Computed values

In experiments on HInO2 (Pmn21), the volume is 9.80 Å³/atom (diffraction). HInO₂ (Pmn2₁) was studied in PBEsol, where its cell volume per atom equals 9.9 A^3/atom.
Pb₃HfZrNbO₉ (P3m1) was studied in PBEsol, where its cell volume per atom equals 13.9 A^3/atom.